Calculated properties

| compound | space group | system | functional | remark | result | measured |
|---|---|---|---|---|---|---|
| CaBiBS4 | C2/m | - | HSE06+D3 | - | mean layer spacing 8.226 Å | - |
| Hf6Ir5Rh | P-1, triclinic | - | DFT-r2SCAN | - | mean density of states in a window of roughly ±0.4 eV centred on EF 0.444 states/eV per atom | - |
| InGaSSe | Pmn21, orthorhombic | (100) slab, 5.8 Å thick film | HSE06+D3(BJ) | - | VBM depth below vacuum 5.89 eV | - |
| MoNiAu2 | P4mm, tetragonal | (110) slab, 7.8 Å thick film | DFT-r2SCAN | - | calculated energy gap 0.00 eV | - |
| WMo3S2Te6 | Pm, monoclinic | Mo-site Bi (Bi_Mo) (site 3 of 3), site fraction 1/6 | optB88-vdW | doubtful: it includes the strain energy of another functional's geometry | substitution energy E_sub 2.26 eV | - |
| CoPTe | P213, cubic | - | DFT-HSE06 | - | calculated minimum direct energy gap 1.358 eV; directionally averaged hole effective mass (harmonic mean) 0.268 m_e | - |
| kesterite Cu2ZnGeS4 | I-4, tetragonal | Zn-site Ti (Ti_Zn), site fraction 1/4 | r²SCAN+D3(BJ)-ATM | - | net spin magnetization integrated over the cell 2 μB; maximum atom-resolved spin moment 1.287 μB | - |
| CuTaVO6 | P1, triclinic | - | SCAN0 | not the ground state | maximum atom-resolved spin moment 0.798 μB | - |
| MoVS3Se | Cm | - | r²SCAN+D3(BJ)+SOC | - | mean density of states in a window of roughly ±0.4 eV centred on EF 0.500 states/eV per atom | - |
| Zr4Co7Ge3Si3 | R3m, rhombohedral | neutral Co-on-Zr antisite defect (Co_Zr) (13-fold site), 34-atom supercell, referenced to the pure elements | optPBE-vdW | doubtful: it includes the strain energy of another functional's geometry | formation energy 2.36 eV | - |
| Sr3AsClBr2 | P4/mmm, tetragonal | - | M11 | - | calculated max. energy gap near EF 6.572 eV; calculated HOMO-LUMO gap 6.572 eV | - |
| TaSn3S7Se | P3m1, trigonal | Ta-site Sb (Sb_Ta), site fraction 1/4 | DFT-r2SCAN | - | mean density of states in a window of roughly ±0.4 eV centred on EF 0.142 states/eV per atom | - |
| Sc2Zr3C4 | C2/m, monoclinic | - | vdW-DF3-opt2 | doubtful: it includes the strain energy of another functional's geometry | formation enthalpy -0.82 eV/atom | - |
| GaAlN2 | Pca21, orthorhombic | - | DFT-r2SCAN | - | calculated minimum direct energy gap 3.553 eV | - |
| Mn3Cu4Ge2 | P-62m, hexagonal | (10-10) slab, 6.0 Å thick film | DFT-HSE06 | - | mean density of states in a window of roughly ±0.2 eV centred on EF 0.325 states/eV per atom; degree of spin polarisation around EF -23.59 %; maximum atom-resolved spin moment 4.303 μB | - |
| HfSn3O8 | Cm, monoclinic | Sn-site In (In_Sn) (site 1 of 3), site fraction 1/9 | r²SCAN+D3(BJ) | - | calculated max. energy gap near EF 2.761 eV; calculated HOMO-LUMO gap 0.218 eV | - |
| Hf4Fe4Ir2Rh2Al3In | Fmm2 | - | DFT-HSE06 | - | Hf2Fe2IrRhAl2–Hf2Fe2IrRhIn2 mixing energy (P-4m2 endmembers as reference) 5.195 meV atom⁻¹ | - |
| Mg3PtGa3Ge2 | P-62m, hexagonal | (10-10) slab, 17.5 Å thick film | DFT-PBEsol | - | electron work function 3.95 eV | - |
| Hf2S3Se | P3m1, trigonal | S-site As (As_S) (site 1 of 3), site fraction 1/12 | rev-vdW-DF2 | - | substitution energy E_sub 2.78 eV | - |
| TaNbMoMn | F-43m, cubic | (110) slab, 4.4 Å thick film | DFT-r2SCAN | - | calculated energy gap 0.00 eV | - |
| Mo3Ir | Pm-3n, cubic | Ir-site Pd (Pd_Ir), site fraction 1/8 | SG4 | - | mean density of states in a window of roughly ±0.4 eV centred on EF 1.064 states/eV per atom | - |
| GeS2 | I-42d, tetragonal | S-site Bi (Bi_S), site fraction 1/20 | DFT (LDA) | - | net spin magnetization integrated over the cell 1 μB; maximum atom-resolved spin moment 0.644 μB | - |
| Sb2SeTe2 | P-1, triclinic | two-dimensional structure, 2 ML | HSE06+D3 | - | calculated energy gap 0.75 eV | bulk Sb2SeTe2 (alloy, R-3m): band gap 0.38 eV (4.2 K, infrared transmission) |
| AgAlSiTe4 | I-4 | neutral Si vacancy, 35-atom cell | DFT-HSE06 | - | calculated max. energy gap near EF 1.770 eV; calculated HOMO-LUMO gap 1.770 eV | - |